First-principles data

Calculations on Mg2PtPb in P63/mmc (at 1 GPa) with WC yield a density of states N(E) averaged over approximately E_F ± 0.2 eV of 0.197 states/eV per atom. With revTPSS, we obtain for L10 FePt a density of states N(E) averaged over approximately E_F ± 0.2 eV of 0.618 states/eV per atom, a mean Fermi speed of 5.348 10⁵ m/s, a spin polarisation near the Fermi level of -38.36 % and a max. atomic spin moment m_s of 2.918 μ_B. Experiment gives it an ordered moment of 2.8 μB (for Fe, by neutron diffraction, on a bulk sample). Calculations on δ-WN in P-6m2 with LAK yield a density of states N(E) averaged over approximately E_F ± 0.2 eV of 0.504 states/eV per atom and a mean Fermi speed of 7.174 10⁵ m/s. Calculations on rhombohedral Mo₂N in R-3m, rhombohedral with DFT (PBE) yield a density of states N(E) averaged over approximately E_F ± 0.2 eV of 0.563 states/eV per atom and a mean Fermi speed of 4.129 10⁵ m/s. Calculations on monoclinic ordered Ga₂Sb₀.₅P₁.₅As in Cm, monoclinic (using the Ga₄AlP₃As₂ cell parameters) with DFT (PBEsol) yield a density of states N(E) averaged over approximately E_F ± 0.2 eV of 0.227 states/eV per atom. With rSCAN, we obtain for CsCl-type InPd (pressurized to 10 GPa) a density of states N(E) averaged over approximately E_F ± 0.2 eV of 0.293 states/eV per atom and a mean Fermi speed of 12.06 10⁵ m/s. With WC, we obtain for LiAg2Al in P4/mmm (+1% biaxial strain in the (001) plane) a density of states N(E) averaged over approximately E_F ± 0.2 eV of 0.256 states/eV per atom and a mean Fermi speed of 12.04 10⁵ m/s. Calculations on a sheet of HfTiSe4 (+1% uniaxial strain along a shortest lattice vector) with DFT (PBE) (remark: doubtful) yield a density of states N(E) averaged over approximately E_F ± 0.2 eV of 0.130 states/eV per atom. With SCAN, we obtain for NiCu in P-6m2 (remark: doubtful) a density of states N(E) averaged over approximately E_F ± 0.2 eV of 0.780 states/eV per atom. Calculations on rhombohedral CuIMgP in R3m, rhombohedral with r²SCAN+D3(BJ) yield a density of states N(E) averaged over approximately E_F ± 0.2 eV of 0.499 states/eV per atom, a mean Fermi speed of 3.800 10⁵ m/s, a spin polarisation near the Fermi level of -57.85 % and a max. atomic spin moment m_s of 0.120 μ_B. With DFT (PBE), we obtain for rocksalt AsLa in Fm-3m, cubic ((001) in-plane biaxial strain of +1.5%) (remark: doubtful) a density of states N(E) averaged over approximately E_F ± 0.2 eV of 0.083 states/eV per atom. Calculations on tetragonal Al₂FeMn in P4/mmm, tetragonal (uniaxially strained by -1% along [100]) with optB86b-vdW yield a density of states N(E) averaged over approximately E_F ± 0.2 eV of 0.799 states/eV per atom, a mean Fermi speed of 2.677 10⁵ m/s, a spin polarisation near the Fermi level of -55.23 % and a max. atomic spin moment m_s of 2.123 μ_B.